Calculated properties

1. CaF2 [Fm-3m]: HSE06@PBE theoretical energy gap 9.23 eV; vs experimental value: band gap = 12.0 eV (fluorite)
2. zinc blende indium(III) antimonide (110) surface, 6.9 Å film: DFT (PBEsol) (remark: doubtful: the gap is so narrow that the bands may be crossed or inverted) theoretical energy gap 0.10 eV; vs experimental value: bulk InSb (F-43m): band gap = 0.17 eV (298 K)
3. Cd10Se8TeS [C222]: HSE06@PBE theoretical energy gap 1.21 eV
4. ThPdSn (110) surface [F-43m], 7.1 Å film: HSE06 hybrid DFT theoretical energy gap 0.00 eV
5. ordered CaSe0.5Te0.5 (11-20) surface [R-3m], 6.5 Å film: DFT (PBE) theoretical energy gap 1.08 eV
6. α-cadmium sulphate: PBE0@PBE theoretical energy gap 5.69 eV
7. iridium monosilicide (001) surface [P2_13], 9.5 Å film: DFT (PBE) theoretical energy gap 0.00 eV
8. ordered PbS0.5Se0.5 (100) surface [P4/nmm], 6.4 Å film: HSE06 hybrid DFT theoretical energy gap 0.95 eV; vs experimental value: bulk PbS0.5Se0.5 (alloy, Fm-3m): band gap = 0.33 eV (300 K)
9. ordered GaTe0.25Se0.75 [Cm]: PBE+D3(BJ) theoretical energy gap 0.56 eV
10. HfPtS4 [P2/m], 2D form, 1 layer: PBE+D3(BJ) (remark: doubtful: the cell's symmetry or starting geometry may have kept it from a lower structure) theoretical energy gap 0.85 eV
11. ordered In0.5Ga0.5AlO3 [R3]: HSE06@PBE theoretical energy gap 4.49 eV
12. antimony(III) telluride [R-3m], 2D form, 2 layers: r2SCAN+D4 theoretical energy gap 0.52 eV; vs experimental value: bulk Sb2Te3 (R-3m): band gap = 0.3 eV (300 K)
13. KMgSb [P6_3mc]: PBE0@PBE theoretical energy gap 1.87 eV
14. L12 Pt3Zn [Pm-3m]: optB88-vdW theoretical energy gap 0.00 eV
15. Ba2TiSnO6 [Fm-3m]: HSEsol theoretical energy gap 4.52 eV
16. ordered K0.5Na0.5Ta0.5Nb0.5O3 [Pmmm]: GW (G₀W₀@PBE) theoretical energy gap 2.94 eV
17. ordered Sn0.5Ge0.5O2 (100) surface [Pmn2_1], 4.6 Å film: HSE06@PBE theoretical energy gap 1.49 eV
18. lead(II) fluoride (001) surface [P4_12_12], 8.0 Å film: HSE06@PBE theoretical energy gap 5.73 eV; vs experimental value: bulk PbF2 (CaF2 type, Fm-3m): band gap = 5.0 eV (approximate)
19. InAlN2 [Pmn21]: PBE0 theoretical energy gap 2.73 eV; vs experimental value: Al0.5In0.5N (alloy, wurtzite, P63mc): optical gap = 2.56 eV (film, sputtered on sapphire, degenerate n-type 10^20-10^21 cm-3, Burstein-Moss shifted)
20. WSSe [R3m], 2D form, 1 layer: r2SCAN meta-GGA theoretical energy gap 1.94 eV; vs experimental value: WSSe (R3m): optical gap = 1.77 eV (film, 1 layer, 295 K, micro-photoluminescence peak)
21. Mo4Ag [Fmmm], (010) surface, 4.4 Å film: DFT (PBE) theoretical energy gap 0.00 eV
22. Sc2InN3, (001) film, about 10 Å thick ({110} on the underlying cubic axes), with Y for the outermost Sc: HSE06 hybrid DFT theoretical energy gap 1.32 eV
23. PtSSe [P2_1/m]: optB88-vdW (remark: doubtful: the gap is so narrow that the bands may be crossed or inverted) theoretical energy gap 0.03 eV
24. Sn4SiC4Ge [I-4]: HSE06 hybrid DFT theoretical energy gap 1.38 eV